Calculated properties

compound & space group & system & method & result & measured \\
\hline
Ru2CuAl3 & #65 & - & HSE06 hybrid DFT & lowest optical-branch frequency at the BZ center (negative for an imaginary mode) 148.4 cm-1 & - \\
CoNi5 & #123 & uniaxial [110] strain of +1.6% & MEAM (force field) & lowest optical-branch frequency at the BZ center (negative for an imaginary mode) 106.3 cm-1 & - \\
Ru2CuAl & P4/mmm & - & DFT (PBEsol) & lowest optical-branch frequency at the BZ center (negative for an imaginary mode) 48.20 cm-1; phonon contribution to the basal-plane electrical resistivity at 300 K 12.06 μΩ-cm; e-ph resistivity at 300 K (I ∥ c) 11.14 μΩ-cm; total EPC strength λ 0.387; average distance an electron travels between collisions at 300 K 6.356 nm & - \\
AlB2-type TiB2 & #191 & under biaxial strain of +1.2% in the (10-10) plane & r2SCAN meta-GGA & lowest optical-branch frequency at the BZ center (negative for an imaginary mode) 495.8 cm-1 & - \\
mohite (Cu2SnS3) & - & [001] axis strained by +1%, remaining dimensions unchanged & r2SCAN meta-GGA & lowest optical-branch frequency at the BZ center (negative for an imaginary mode) 58.57 cm-1 & - \\
SrV2O6 & #12 & - & PET-OMat-S (machine-learned potential) & lowest optical-branch frequency at the BZ center (negative for an imaginary mode) 94.53 cm-1 & - \\
Sb6GaP3As4 & R3m & on the lattice of In6GaP3As4 & PET-OMat-S (machine-learned potential) & lowest optical-branch frequency at the BZ center (negative for an imaginary mode) -32.86 cm-1 & - \\
T′-La2CuO4 & - & under biaxial strain of +3% in the (110) plane & r2SCAN meta-GGA & lowest optical-branch frequency at the BZ center (negative for an imaginary mode) 102.6 cm-1 & - \\
Rb2TlInO4 & #10 & under biaxial strain of -2% in the (010) plane & DFT (PBEsol) & lowest optical-branch frequency at the BZ center (negative for an imaginary mode) 77.58 cm-1; ⟨ε_∞⟩ 4.664; n_avg (long-wavelength limit, mean over directions) 2.160 & - \\
Mg5PdAl & P4/mmm & - & HISS & lowest optical-branch frequency at the BZ center (negative for an imaginary mode) 119.7 cm-1 & - \\
Sc2InAlN4 & P3m1 & at 12 GPa & DFT (PBEsol) & lowest optical-branch frequency at the BZ center (negative for an imaginary mode) 136.0 cm-1; mean κ_lat (T = 300 K) 27.67 W/m-K; lattice thermal conductivity κ_⊥ (normal to c) at 300 K 25.27 W/m-K; κ_L,c(300 K) 32.46 W/m-K; direction-averaged lattice contribution to the thermal conductivity at 300 K with every element isotopically pure 27.70 W/m-K & - \\
NaScTe2 & #194 & - & r2SCAN meta-GGA & lowest optical-branch frequency at the BZ center (negative for an imaginary mode) 21.12 cm-1; ⟨ε_∞⟩ 7.878; n_avg (long-wavelength limit, mean over directions) 2.807 & - \\
CaLaS2 & P4/mmm & - & DFT (PBEsol) & lowest optical-branch frequency at the BZ center (negative for an imaginary mode) 110.1 cm-1; phonon contribution to the basal-plane electrical resistivity at 300 K 12.97 μΩ-cm; e-ph resistivity at 300 K (I ∥ c) 14.54 μΩ-cm; total EPC strength λ 0.203; average distance an electron travels between collisions at 300 K 14.12 nm & - \\
ZnTe & #181 & under biaxial strain of -1.2% in the (11-20) plane & WC & lowest optical-branch frequency at the BZ center (negative for an imaginary mode) 23.54 cm-1 & - \\
Ca2PtSe & #123 & - & PET-MAD-S 1.6 (machine-learned potential) & lowest optical-branch frequency at the BZ center (negative for an imaginary mode) 37.36 cm-1; mean κ_lat (T = 300 K) 5.378 W/m-K; lattice thermal conductivity κ_⊥ (normal to c) at 300 K 5.905 W/m-K; κ_L,c(300 K) 4.325 W/m-K; direction-averaged lattice contribution to the thermal conductivity at 300 K with every element isotopically pure 5.498 W/m-K & - \\
cubic BAs & - & applied [110]–[001] shear of +5.4% & r2SCAN meta-GGA & lowest optical-branch frequency at the BZ center (negative for an imaginary mode) 670.5 cm-1; mean κ_lat (T = 300 K) 1266 W/m-K; direction-averaged lattice contribution to the thermal conductivity at 300 K with every element isotopically pure 1482 W/m-K & unstrained BAs (F-43m): thermal conductivity 1160 W/(m K) (295 K, time-domain thermoreflectance) \\
NbVW & #107 & cell parameters taken from VCrW & SevenNet-l3i5 (machine-learned potential) & lowest optical-branch frequency at the BZ center (negative for an imaginary mode) 177.5 cm-1 & - \\
C15 NbCr2 & Fd-3m & -1.6% uniaxial strain along [001] & r2SCAN meta-GGA & lowest optical-branch frequency at the BZ center (negative for an imaginary mode) 195.4 cm-1 & - \\
Rb2SrCd2O4 & #12 & - & DFT (PBEsol) & lowest optical-branch frequency at the BZ center (negative for an imaginary mode) 66.44 cm-1; ⟨ε_∞⟩ 3.870; n_avg (long-wavelength limit, mean over directions) 1.967 & - \\
Tl2HSeBr & #11 & under biaxial strain of +1.2% in the (001) plane & DFT (PBEsol) & lowest optical-branch frequency at the BZ center (negative for an imaginary mode) 18.85 cm-1; ⟨ε_∞⟩ 7.684; n_avg (long-wavelength limit, mean over directions) 2.772 & - \\
Co3PdC & #221 & - & r2SCAN meta-GGA & lowest optical-branch frequency at the BZ center (negative for an imaginary mode) 137.8 cm-1 & - \\
CsCaP & P4/nmm & at 8 GPa & DFT-LDA & lowest optical-branch frequency at the BZ center (negative for an imaginary mode) 68.69 cm-1 & - \\
LaLuInF7 & #38 & - & r2SCAN meta-GGA & lowest optical-branch frequency at the BZ center (negative for an imaginary mode) -65.52 cm-1; ⟨ε_∞⟩ 2.540; n_avg (long-wavelength limit, mean over directions) 1.594 & - \\
Mg2La3Ga & #65 & - & PET-OMat-S (machine-learned potential) & lowest optical-branch frequency at the BZ center (negative for an imaginary mode) 34.06 cm-1 & - \\
NbNi3 & #59 & uniaxial [010] strain of +1% & DFT (PBEsol) & lowest optical-branch frequency at the BZ center (negative for an imaginary mode) 145.5 cm-1 & - \\
Co2Al2SiGe & #74 & - & MACE-MPA-0 (machine-learned potential) & lowest optical-branch frequency at the BZ center (negative for an imaginary mode) 130.8 cm-1 & - \\
NiCu2Sn2 & #187 & applied [1-100]–[0001] shear of +1.2% & MACE-MPA-0 (machine-learned potential) & lowest optical-branch frequency at the BZ center (negative for an imaginary mode) 68.58 cm-1 & - \\
Mg4SnSe2Te3 & #160 & - & PET-OMat-S (machine-learned potential) & lowest optical-branch frequency at the BZ center (negative for an imaginary mode) 44.04 cm-1 & - \\
Ti6O & #162 & uniaxial [11-20] strain of +1% & r2SCAN meta-GGA & lowest optical-branch frequency at the BZ center (negative for an imaginary mode) 153.6 cm-1 & - \\
NaFeS3 & R-3 & +2% biaxial strain in the (0001) plane & vdW-DF3-opt1 & lowest optical-branch frequency at the BZ center (negative for an imaginary mode) 84.51 cm-1 & - \\
PbZn4S2Se3 & R3m & - & MACE-MPA-0 (machine-learned potential) & lowest optical-branch frequency at the BZ center (negative for an imaginary mode) 15.18 cm-1 & - \\
Ba2CuAgC & P4/mmm & - & DFT (PBEsol) & lowest optical-branch frequency at the BZ center (negative for an imaginary mode) 31.22 cm-1 & - \\